Calculated properties

Q: What does HSE06+D3 give for a free-standing 2D crystal of WMo2SSe5 [#8] (2 monolayers) (remark: doubtful)?
A: The ionisation energy is 5.81 eV.

Task: estimate the optB86b-vdW result for a (001)-oriented slab of AuSn4 (around 10 angstroms thick, outermost tin swapped out for silver).
Answer: average DOS within approximately ±0.2 eV of the Fermi level 0.458 states/eV per atom

Task: estimate the DFT-r2SCAN result for AgCu2SbTe4 [I-42m].
Answer: a-axis length 6.220 angstrom and c lattice constant 12.22 angstrom

Q: What does GW (G0W0 from r²SCAN) give for half-Heusler LiMgN (110) (slab thickness = 7.0 Å)?
A: The computed E_gap is 2.89 eV.
When bulk LiMgN (alloy, Fm-3m) is measured, the band gap is 3.3 eV.

Task: estimate the HISS result for A-type Y2O3 [P-3m1].
Answer: computed widest gap in the density of states around E_F 6.549 eV and computed energy gap between occupied and unoccupied states 6.549 eV
As measured, Y2O3 (cubic, Ia-3) has a band gap of 5.6 eV.

Q: What does DFT-PBEsol give for Mn4FeNi5 [#123]?
A: The formation energy from the elements is 0.06 eV/atom.

Q: What does DFT-r2SCAN give for ordered GaP0.8As0.2 (100) [#119] (slab thickness = 3.9 Å)?
A: The surface energy σ is 0.68 J m-2.

Q: What does r²SCAN+D3(BJ) give for the (110) surface of NH4At [P-43m] (15.4 Å film)?
A: The surface energy σ is 0.21 J m-2.

Task: estimate the DFT-r2SCAN result for Na2Fe2OSe2 (100) [#139] (slab thickness = 4.0 Å).
Answer: EA 3.41 eV

Task: estimate the DFT-PBEsol result for Ni3Si [#221].
Answer: average DOS within approximately ±0.4 eV of the Fermi level 0.625 states/eV per atom

Task: estimate the DFT-HSE06 result for neutral yttrium on the platinum site (Y(Pt)) (next to 3 Ga, 1 Pd, 3 Pt and 4 Y) in Y2Pt3PdGa2 [#156] (32-atom simulation cell).
Answer: average DOS within approximately ±0.4 eV of the Fermi level 0.409 states/eV per atom

Q: What does rVV10 give for a neutral Se-on-Te antisite (site 6 of 7) in SnGe7SeTe7 [P1] (32-atom cell, from the pure elements) (remark: doubtful: it includes the strain energy of another functional's geometry)?
A: The ΔE_f is -0.51 eV.